rSCAN run on CuGaTe2 (space group R-3m), (11-20) surface, 6.0 Å film finished: calculated band-gap energy = 0.00 eV [measured: bulk CuGaTe2 (chalcopyrite, I-42d): band gap = 1.23 eV]
HSE06@PBE run on rhombohedral GaS (space group R-3m), nanosheet, 2L finished: calculated band-gap energy = 2.92 eV [measured: GaS (3-layer polytype, R-3m): band gap = 2.55 eV (film, room-temperature photoluminescence)]
DFT-PBE run on Ge3C, slab model of the (11-20) surface, ca. 7 Å thick finished: calculated band-gap energy = 0.20 eV
HSE06@PBE run on monoclinic RbCsTeSe4 (space group Cm) finished: calculated band-gap energy = 1.50 eV
DFT-PBEsol run on monoclinic Cr3Se4 (space group C2/m), (001) surface, 17.2 Å film finished: calculated band-gap energy = 0.00 eV
HSE06@PBE run on Sn4TeS3Se4 (space group P3m1), sheet, 2 layers finished: calculated band-gap energy = 1.24 eV
r2SCAN+D3(BJ) run on tetragonal CdHf(110) surface (space group P4/nmm), 4.3 Å thick film finished: calculated band-gap energy = 0.00 eV
HSE06@PBE run on monoclinic In2O3 (space group C2/m) finished: calculated band-gap energy = 2.53 eV [measured: In2O3 (cubic, Ia-3): band gap = 2.8 eV (direct)]
DFT-PBEsol run on tetragonal GeSiO4(110) surface (space group I41md), 8.6 Å thick film finished: calculated band-gap energy = 3.01 eV
PBE0@PBE run on Al7GaTe4Se4, sheet finished: calculated band-gap energy = 2.81 eV
r2SCANh+D4 run on AlGaSb2 (space group P-4m2) finished: calculated band-gap energy = 1.05 eV
DFT-PBEsol run on monoclinic IrPdGe (space group Pm) finished: calculated band-gap energy = 0.00 eV
GW (G0W0 from PBE) run on cubic OsCaSrH6 (space group F-43m) finished: calculated band-gap energy = 4.06 eV
HSE06@PBE run on orthorhombic Na3PN2O6 (space group Imm2) finished: calculated band-gap energy = 4.10 eV
r2SCAN+SOC run on cubic Sn2Au(111) surface (space group Fm-3m), 11.6 Å thick film finished: calculated band-gap energy = 0.00 eV [measured: bulk Sn2Au (Pbca): band gap = 0 eV (a metal, no gap)]
hybrid DFT (HSE06) run on rhombohedral B6P(10-11) surface (space group R-3m), 9.5 Å thick film finished: calculated band-gap energy = 0.00 eV [measured: bulk B6P (R-3m): band gap = 3.35 eV]
hybrid DFT (HSE06) run on rock-salt CsBr finished: calculated band-gap energy = 5.50 eV [measured: CsBr (CsCl type, Pm-3m): band gap = 7.3 eV (mostly low-temperature values)]
r2SCAN0 run on trirutile Bi2MgO6(100) surface, 9.7 Å thick film finished: calculated band-gap energy = 2.78 eV [measured: Bi2MgO6 (P42/mnm): optical gap = 1.8 eV (at an unstated temperature, on a degenerate n-type polycrystal)]
DFT-PBEsol run on monoclinic ZnMg4O5 (space group C2/m) finished: calculated band-gap energy = 3.48 eV
HSE06@PBE run on M'-TaYO4 finished: calculated band-gap energy = 5.93 eV [measured: optical gap = 5.1 eV (at an unstated temperature, from absorption and luminescence, on a powder)]
DFT (r2SCAN) run on BaHCl, (100) film, about 9 Å thick finished: calculated band-gap energy = 4.09 eV
DFT (r2SCAN) run on tetragonal SnO2 (space group P42/nmc) finished: calculated band-gap energy = 1.70 eV [measured: SnO2 (phase not stated): band gap = 3.6 eV (bulk, approximate)]
HSE06@PBE run on monoclinic Ge2Si3 (space group C2/m) finished: calculated band-gap energy = 1.02 eV
DFT-PBEsol run on tetragonal InCuAg2(100) surface (space group I-4m2), 8.1 Å thick film finished: calculated band-gap energy = 0.00 eV